Task: estimate the DFT-HSE06 result for a 2D form of PbI2.
Answer: calculated widest gap near the Fermi level 3.275 eV and calculated gap between filled and empty levels 3.275 eV

Task: estimate the r²SCAN+D3(BJ)-ATM result for phosphorus substituting for oxygen in IrO2 in Pa-3 (1 in 16).
Answer: density of states within about 0.4 eV of the Fermi level 0.577 states/eV per atom

Task: estimate the r²SCAN+rVV10 result for gold substituting for platinum in Ir2Rh9Pt in P4/mmm (1 in 4).
Answer: density of states within about 0.4 eV of the Fermi level 1.240 states/eV per atom

Q: What does DFT-r2SCAN give for ordered AlP0.4Sb0.6 in Imm2?
A: The mean electron effective mass is 0.37 electron masses.

Q: What does MACE-MPA-0 (machine-learned potential) give for Ba2Ta15O32 in R-3?
A: The elastic constant C44 is 68.13 GPa, the Poisson's ratio (Hill average) is 0.289, the longitudinal speed of sound in a polycrystal is 4.947 km/s, the transverse speed of sound in a polycrystal is 2.694 km/s and the elastic Debye temperature is 379.9 K.

Q: What does DFT-r2SCAN give for neutral gallium on the zirconium site (9-fold site) in Zr2Cu2Ga3 in P21/m (28-atom cell, from the pure elements)?
A: The formation energy is 3.18 eV.

Q: What does PET-OMAD-S (machine-learned potential) give for Ag2Cu3 in P4/nmm (remark: without LO-TO splitting)?
A: The highest zone-center phonon frequency is 239 cm⁻¹.

Task: estimate the PET-OMat-S+D3(BJ) (machine-learned potential) result for a 2D form of ordered W0.6Mo0.4S1.2Se0.8 in Cm (2 layers).
Answer: cleavage energy 0.55 J/m²

Q: What does WC give for MgLaCuP2 in P3m1?
A: The calculated band gap is 0.46 eV.

Q: What does r²SCAN+D3(BJ)-ATM give for the (001) facet of Ti3V2N4 in C2/m (6.2 Å film)?
A: The surface energy is 2.79 J/m².

Q: What does DFT-PBEsol give for BaAg2 in P6/mmm?
A: The formation energy is -0.24 eV per atom.

Q: What does BEEF-vdW give for Zn3Se2Te in P63mc (remark: doubtful: it includes the strain energy of another functional's geometry)?
A: The formation energy is -0.60 eV per atom.

Q: What does r²SCAN+rVV10 give for silver substituting for copper in CaNi3CuB in P6/mmm (1 in 6)?
A: The density of states within about 0.4 eV of the Fermi level is 0.357 states/eV per atom.

Task: estimate the r²SCAN+D3(BJ)-ATM result for Sc2TaC2 in C2/c.
Answer: volume 14.4 Å³ per atom

Task: estimate the DFT-r2SCAN result for the (010) facet of W6Mo in Fmmm (8.9 Å film).
Answer: mean distance to the nearest neighbour 2.675 Å, distance between the film's outermost nuclei 6.579 Å and shortest distance between two atoms 2.662 Å

Q: What does DFT (LDA) give for a neutral Se vacancy (site 1 of 2) in YScCu2O2Se2 in P4mm (32-atom cell)?
A: The calculated widest gap near the Fermi level is 0.946 eV and the calculated gap between filled and empty levels is 0.946 eV.

Task: estimate the DFT-r2SCAN result for the (10-11) facet of 9R Cu (10.8 Å film).
Answer: mean distance to the nearest neighbour 2.490 Å, distance between the film's outermost nuclei 9.403 Å and shortest distance between two atoms 2.448 Å

Task: estimate the DFT-PBEsol result for KAsF6 in C2/m (remark: without LO-TO splitting).
Answer: highest zone-center phonon frequency 670 cm⁻¹
Measurements on KAsF6 (R-3) find a highest zone-centre phonon of 703 cm⁻¹ (powder, infrared absorption).

Task: estimate the DFT-r2SCAN result for the (010) facet of WAlO4 in P21/c (6.8 Å film).
Answer: work function 4.59 eV

Task: estimate the rSCAN result for ordered Al0.75In0.25O in Amm2 (remark: doubtful: the cell and its end members may not have kept one structure).
Answer: energy of mixing from InO and AlO in the I4/mmm structure -19.56 meV/atom

Q: What does DFT-HSE06 give for molybdenum substituting for aluminum in B20 PdAl (1 in 16)?
A: The density of states within about 0.4 eV of the Fermi level is 0.226 states/eV per atom.

Q: What does r²SCAN+SOC give for the (010) facet of Sc3Sb2Te in C2/m (12.3 Å film)?
A: The surface energy is 1.22 J/m².

Q: What does DFT-HSE06 give for the (110) facet of KAgC2 in P4/mmm (9.0 Å film)?
A: The calculated smallest direct gap is 3.544 eV.

Task: estimate the PBEsol+D3(BJ) result for a 2D form of TeP2O6F2 in P-3 (1 layer).
Answer: ionization potential 7.36 eV